DFT results

Calculations on Cu3AlGa2Te6 in No. 157 with HSE06 yield a calculated band gap of 0.00 eV.

With GGA-PBEsol, we obtain for Pb2Sn2AsSb3 in No. 12 an atomic volume of 28.1 Å^3/atom.

Calculations on Si5C3 in No. 115 with r²SCAN (remark: doubtful: the k-mesh, or the interpolation on it, may be too coarse) yield a density of states within about 0.2 eV of the Fermi energy of 0.204 states/eV per atom.

Calculations on Ir2Si3 in P-4c2 with r²SCAN yield a density of states within about 0.4 eV of the Fermi energy of 0.454 states/eV per atom.

Calculations on ScCu2Zn in No. 123 (ordered, space group P4/mmm, 67% unlike pairs) with AM05 yield a density of states within about 0.4 eV of the Fermi energy of 0.690 states/eV per atom.

Calculations on Ca3YNP2 in No. 71 (+0.75% [001] uniaxial strain) with GGA-PBEsol yield an atomic volume of 21.8 Å^3/atom.

With r²SCAN+SOC, we obtain for In8P7Sb in No. 115 (cell parameters taken from In8As7Sb) a calculated band gap of 0.15 eV.

With r²SCAN, we obtain for SnSi5 in No. 164 a crystallographic density D_x of 3.253 g/cc, a mean nearest-neighbor separation of 2.400 Å, a lattice constant a of 3.931 Å, a cell length c of 19.77 Å and an average of the 4 shortest interatomic distances from the Sn site of 2.671 Å.

Calculations on Tl4O5Te in No. 87 with SevenNet-l3i5 (machine-learned potential) yield a second-order elastic constant C44 of 9.98 GPa, a ν_H of 0.263, an isotropic aggregate V_P of 1.878 km/s, a speed of sound (shear waves, polycrystal) of 1.065 km/s and a Debye temperature Θ_D from the average sound velocity of 128.2 K.

With r²SCAN, we obtain for Au2CuAlTe4 in C2 a calculated band gap of 0.00 eV.

Calculations on FePt4Ni2Pd in No. 6 (cell parameters taken from FeCo4Ni2Pd) with MGGAC yield a density of states within about 0.2 eV of the Fermi energy of 0.647 states/eV per atom, a spin polarization near E_F of -42.16 % and a largest on-site spin moment of 3.081 Bohr magnetons.

With GGA-PBEsol, we obtain for BaFeSbO6 in No. 149 (AFM, alternating (10-10) planes) a net magnetization of 0.00 μB/atom.

Calculations on CrPt2In in No. 123 (-2.4% biaxial strain parallel to (001)) with r²SCAN yield a largest on-site spin moment of 3.749 Bohr magnetons, a ΔE vs. the undeformed cell of 12.16 meV per atom and a half-trace of the in-plane stress tensor (compression negative) of -5.482 GPa.

With EAM (force field), we obtain for CoPt4 in I4/mmm (-0.8% biaxial strain in the (001) plane) a ΔE vs. the undeformed cell of 1.309 meV per atom and a half-trace of the in-plane stress tensor (compression negative) of -1.857 GPa.

Calculations on PtSn4 in No. 68 ([100] axis strained by +1%, remaining dimensions unchanged) with HSE12 yield a calculated band gap of 0.00 eV. As measured, unstrained PtSn4 (orthorhombic PtSn4 type, Ccce) has a band gap of 0 eV (metallic, no gap).

With r²SCAN, we obtain for Mg2Zr2CoPdIn2 in No. 115 a calculated band gap of 0.00 eV.

With AM05, we obtain for TaCo2B4 in No. 71 a density of states within about 0.2 eV of the Fermi energy of 0.283 states/eV per atom.

With r²SCAN, we obtain for Rh7Si in Fm-3m a ν_H of 0.274, an isotropic aggregate V_P of 6.409 km/s, a speed of sound (shear waves, polycrystal) of 3.574 km/s and a Debye temperature Θ_D from the average sound velocity of 497.1 K.

Calculations on Ni2AgCuSn4 in No. 164 with SevenNet-l3i5 (machine-learned potential) yield a second-order elastic constant C44 of 32.73 GPa, a ν_H of 0.368, an isotropic aggregate V_P of 3.643 km/s, a speed of sound (shear waves, polycrystal) of 1.667 km/s and a Debye temperature Θ_D from the average sound velocity of 208.2 K.

With r²SCAN, we obtain for neptunium (Np) in No. 229 a density of states within about 0.2 eV of the Fermi energy of 3.289 states/eV per atom, a ⟨v_F⟩ of 2.979 10⁵ m/s and a total energy with respect to the Pnma structure of 552.3 meV per atom.

Calculations on RuIn3 in No. 136 ([100] axis strained by +1%, remaining dimensions unchanged) with HSE06 yield a calculated lowest direct bandgap of 1.121 eV, a ΔE vs. the undeformed cell of 0.873 meV per atom and a uniaxial normal stress (compression negative) of 1.690 GPa.

Calculations on VMn2Al5 in No. 139 with GGA-PBEsol yield a density of states within about 0.2 eV of the Fermi energy of 0.438 states/eV per atom, a spin polarization near E_F of -42.16 % and a largest on-site spin moment of 2.138 Bohr magnetons.

With PET-OMAD-S (machine-learned potential), we obtain for CsCaBiBr6 in No. 149 an atomic volume of 41.7 Å^3/atom.

Calculations on V4FeS4 in No. 87 with r²SCAN yield an atomic volume of 13.9 Å^3/atom.